Simulation summary

1. tetragonal MgSiP2 (magnesium silicon phosphide) (P41212, tetragonal): DFT (r2SCAN) volumetric mass density 2.20 g/cc, E_compound − E_competing phases 71 meV atom⁻¹, E_coh 3.75 eV atom⁻¹; vs experiment: MgSiP2 (chalcopyrite, I-42d): density 2.3 g/cm³ (298 K, X-ray)
2. orthorhombic YZrNi2 (Amm2, orthorhombic): DFT (r2SCAN) total magnetic moment per atom 0.00 μ_B/atom
3. Co2IrPd7 (P4/mmm): DFT (r2SCAN) volumetric mass density 12.33 g/cc, E_coh 4.52 eV atom⁻¹, total density of states (TDOS) at EF 1.089 per eV per atom
4. tetragonal BaLa5AlSnO2 (P4/mmm, tetragonal): r²SCAN+rVV10 shear modulus 37 GPa, E 93 GPa
5. trigonal Ni2CuGa (P-3m1, trigonal): DFT (r2SCAN) volumetric mass density 9.14 g/cc, E_compound − E_competing phases 32 meV atom⁻¹, E_coh 4.24 eV atom⁻¹, total density of states (TDOS) at EF 0.46 per eV per atom
6. B2 YZn (Pm-3m, cubic), (211) surface: DFT (r2SCAN) surface energy σ 1.27 J/m²
7. monoclinic AgInSi2O6 (C2/c, monoclinic): hybrid DFT (HSE06) calculated electronic band gap 3.73 eV
8. trigonal Ga3HfSe3S2 (P3m1, trigonal): DFT (r2SCAN) E_f -1.06 eV atom⁻¹
9. Y2Zr4O11 (Cm), O vacancy: r²SCAN, against HSE06's band edges ionization energy of the deepest defect level, measured from the nearer band edge 1.67 eV
10. 1T-silicon ditelluride, (10-11) surface: r²SCAN+D4 surface energy σ 0.18 J/m²
11. alpha-sodium metavanadate: hybrid DFT (HSE06) calculated direct band gap 4.90 eV; vs experiment: band gap 3.1 eV (powder, 295 K, diffuse reflectance)
12. trigonal In2SiF6 (P-3m1, trigonal): DFT (r2SCAN) E_f -2.74 eV atom⁻¹
13. tetragonal RaAg2GeSe4 (I-42m, tetragonal): DFT (r2SCAN) total magnetic moment per atom 0.00 μ_B/atom
14. HfGe (I41/amd): DFT (r2SCAN) volume 18.1 Å^3/atom
15. rhombohedral Mn3MoO6 (R-3, rhombohedral): r²SCAN+U volumetric mass density 5.03 g/cc, E_compound − E_competing phases 63 meV atom⁻¹
16. tetragonal Cs2PtBr2Cl4 (I4/mmm, tetragonal): HSEsol total magnetic moment per atom 0.00 μ_B/atom
17. orthorhombic Y3TcO7 (C2221, orthorhombic): DFT (r2SCAN) E_f -3.20 eV atom⁻¹
18. Ta6S (C2/c): DFT (r2SCAN) E_f -0.32 eV atom⁻¹
19. rhombohedral LiZn2Ta2F15 (R-3c, rhombohedral): DFT (r2SCAN) total magnetic moment per atom 0.00 μ_B/atom
20. tetragonal LiNi2H3 (I4/mmm, tetragonal): DFT (r2SCAN) (remark: the magnetic order is undecided) maximum atomic magnetic moment μ_max 0.14 Bohr magnetons, μ_0M_s 0.00 T, magnitude of the spin polarisation of the Fermi-level density of states 0.00 %, energy of the lowest non-ferromagnetic order relative to the ferromagnetic state 0.0 meV per magnetic atom
21. orthorhombic LaReBeB3 (Cmmm, orthorhombic): DFT (r2SCAN) E_f -0.34 eV atom⁻¹
22. Ga8Ti7OsO28 (P1): DFT (r2SCAN) shear modulus 35 GPa, E 95 GPa
23. Ce3BiGe4O16 (C2): DFT (r2SCAN) incompressibility 166 GPa
24. monoclinic Ag7Ga6Te13 (C2, monoclinic), (001) surface, slab: large: learned potential, on a structure that it relaxed and DFT didn't MLIP adsorption energy of COOH at the MLIP-relaxed geometry, without DFT relaxation -0.66 eV, MLIP adsorption energy of HCOO at the MLIP-relaxed geometry, without DFT relaxation -0.41 eV, ΔΔE_ads(COOH − HCOO) (relaxed and evaluated with the same ML potential, not DFT-relaxed) -0.25 eV